Simulation summary

According to LDA, Y$_2$In$_2$Se$_3$S$_3$ (P1) (remark: doubtful: it includes the strain energy of another functional's geometry) has an energy of formation of -1.25 eV per atom. According to WC, Ti$_2$Se (P6$_3$/mmc) ((0001) plane strained biaxially by -2.4%) has a density of states within about 0.2 eV of the Fermi level of 0.570 states/eV per atom. At the PBEsol+SOC level, CuSiO$_3$ (Pmma) (under uniaxial strain of +3% in the [010] direction) (remark: not the ground state) shows a net moment of 0.20 μB per atom. At the LDA level, In$_2$GaAlAs$_2$P$_2$ (Cm) shows a volume of 23.7 Å³ per atom. At the DD-PBE0 level, ZnAl$_2$O$_4$ spinel ((001) plane strained biaxially by -0.5%) shows a theoretical smallest direct gap of 7.182 eV. According to HISS, In$_2$Al$_2$PAs$_3$ (R3m) (+3.38% [1$\bar{1}$00]/[11$\bar{2}$0] shear strain) has a theoretical band gap of 1.86 eV. According to PET-OMAD-S (machine-learned potential), elpasolite Cs$_2$LiLaCl$_6$ has an energy of formation of -2.03 eV per atom. At the SOGGA level, Ba$_2$SbBr (P4/mmm) (constrained to the Sr$_2$SbBr lattice) (remark: without LO-TO splitting) shows a top optical phonon of 159 cm⁻¹. At the HSE06 level, Li$_2$CdI$_4$ (C2/m) shows a theoretical band gap of 3.28 eV. At the SevenNet-0 (machine-learned potential) level, InGa$_3$PAs$_3$ (Amm2) shows a volume of 24.3 Å³ per atom. At the PBEsol level, TaNi$_2$In (Fm$\bar{3}$m) shows a volume of 14.2 Å³ per atom. Measurements on BaSiN2 (Cmce) find a volume of 15.09 Å³/atom (150 K, diffraction). At the B3PW91 level, BaSiN$_2$ (I$\bar{4}$2d) shows a volume of 14.4 Å³ per atom.